orthorhombic SrCu₃O₄ [Cmmm]
functional: DFT-PBEsol
remark: doubtful
ΔHf: -1.15 eV per atom

tetragonal V₃AuCu [I4mm]
functional: PET-OMat-S (machine-learned potential)
remark: without LO-TO splitting
top zone-centre optical mode: 303 1/cm

cubic Ba₂ZrPbO₆ [Fm3̄m], uniaxially strained by +1% along [111]
functional: PBEsol0
computed band gap Eg: 4.48 eV

half-Heusler HfPtGe
functional: GLLB-SC
electron band mass: 0.85 m₀

tetragonal CdSc₂O₄ [P4̄2m], cell parameters taken from CdGa₂O₄
functional: DFT-HSE06
remark: without LO-TO splitting
top zone-centre optical mode: 712 1/cm

tetragonal In₄PAs₃ [I4̄2m]
functional: GFN1-xTB (tight binding)
mean atomic volume: 27.7 Å³ per atom

BeHg3S4 [P-43m]
functional: PET-OMat-S (machine-learned potential)
isotropic aggregate VP: 3.646 km/s
polycrystalline transverse sound velocity: 1.866 km/s
elastic Debye temperature θD: 218.4 K

orthorhombic MnCrB₂ [Amm2]
functional: DFT-PBEsol
DOS within ~0.2 eV of EF: 0.686 states/eV per atom
Fermi-surface average of vF: 2.796 10⁵ m/s
electron spin polarization in an energy window around EF: 16.28 %
largest single-site spin moment (m_max): 1.499 μB

monoclinic perfluoroethylene (C₂F₄) [P2₁/c], at 2 GPa
functional: r2SCAN+D3(BJ)
remark: without LO-TO splitting
top zone-centre optical mode: 1923 1/cm

tetragonal Hf₂SiGeO₈ [I4̄m2]
functional: DFT (LDA)
mean atomic volume: 10.9 Å³ per atom

monoclinic BaSrMgAs₂ [Cm]
functional: MACE-MPA-0 (machine-learned potential)
GH: 20.57 GPa
modulus of elasticity (Hill average): 51.93 GPa
ω_max(Γ) of the simulation cell: 242.0 1/cm
mixing enthalpy with respect to Cmc21 Ba₂MgAs₂ and Cmc21 Sr₂MgAs₂: 8.885 meV per atom
Poisson's ratio from the Hill-averaged bulk and shear moduli: 0.263
isotropic aggregate VP: 3.874 km/s

AgGaSeTe [I212121]
functional: DFT-r2SCAN
computed band gap Eg: 0.76 eV

triclinic AlPO₂S₂ [P1]
functional: MS2
remark: doubtful: it includes the strain energy of another functional's geometry
ΔHf: -1.67 eV per atom

monoclinic YWN₃ [Pm], +2.4% biaxial strain parallel to (001)
functional: DFT-PBEsol
E_strained − E_unstrained: 12.50 meV per atom
half-trace of the in-plane stress tensor (compression negative): 5.442 GPa

rhombohedral In₂SeS [R3m]
functional: GAM
remark: doubtful: it includes the strain energy of another functional's geometry
ΔHf: -0.34 eV per atom

monoclinic SrCa₅S₆ [C2/m]
functional: HSE12+SOC
computed lowest direct band-gap energy E_dir: 4.377 eV
direction-averaged hole mass mh (harmonic mean): 0.513 m₀

tetragonal LuNiSiN [P4/nmm]
functional: DFT-r2SCAN
ΔHf: -1.22 eV per atom

A15 Nb₃Rh
functional: OFR2
mean atomic volume: 16.7 Å³ per atom
measured: volume 16.73 Å³/atom (diffraction)

chalcopyrite BeGeAs₂
functional: HISS
mean atomic volume: 19.5 Å³ per atom

tetragonal MgCdHg₂S₄ [I4̄2m]
functional: PBE0
computed band gap Eg: 2.34 eV

orthorhombic Ca₂RhAgGa [Imm2]
functional: HISS
remark: without LO-TO splitting
top zone-centre optical mode: 237 1/cm

trigonal In₂Ga₂As₃Sb [P3m1], +1% biaxial (0001) strain at constant perpendicular cell length
functional: DFT-r2SCAN
mean nearest-neighbour distance: 2.566 Å
shortest As nearest-neighbour distance: 2.480 Å
d_max from As to its first coordination shell: 2.641 Å

1T-titanium(IV) telluride
functional: vdW-DF2
DOS within ~0.2 eV of EF: 0.570 states/eV per atom
Fermi-surface average of vF: 2.690 10⁵ m/s

CuCd2As2O8 [P-1]
functional: DFT-r2SCAN
remark: without LO-TO splitting
top zone-centre optical mode: 851 1/cm

cubic Rb₂LiYCl₆ [Fm3̄m]
functional: DD-RSH-CAM
computed band gap Eg: 8.47 eV

cubic NaCaBi [F4̄3m]
functional: PET-OMat-S (machine-learned potential)
wavenumber of the lowest-lying optical phonon at the Brillouin zone centre (negative if imaginary): 129.9 1/cm
mean phonon thermal conductivity κph at a temperature of 300 K: 3.503 W/(m·K)
isotopically pure lattice thermal conductivity κ_pure at room temperature, averaged over x, y and z: 3.520 W/(m·K)

orthorhombic NaHO [Cmc2₁]
functional: GW (G0W0 from HSE06)
computed band gap Eg: 7.27 eV

ZrNi2Si2 [I4/mmm], +1.5% uniaxial strain along [001]
functional: DFT-r2SCAN
mean atomic volume: 13.6 Å³ per atom
measured: unstrained ZrNi2Si2 (I4/mmm): volume 13.61 Å³/atom (diffraction)

orthorhombic Mg₇S₃Te₄ [Imm2]
functional: DFT-HSE06
computed band gap Eg: 2.57 eV

rhombohedral HfMo₂Si₂C₅ [R3m]
functional: PET-OMat-S (machine-learned potential)
wavenumber of the lowest-lying optical phonon at the Brillouin zone centre (negative if imaginary): 40.71 1/cm

tetragonal CsMg₄PAs₂ [P4/mmm], -2% biaxial strain parallel to (100)
functional: DFT-HSE06
remark: without LO-TO splitting
top zone-centre optical mode: 330 1/cm

orthorhombic AgTaPt₂ [Pmm2]
functional: DFT (LDA)
remark: doubtful: it includes the strain energy of another functional's geometry
ΔHf: -0.31 eV per atom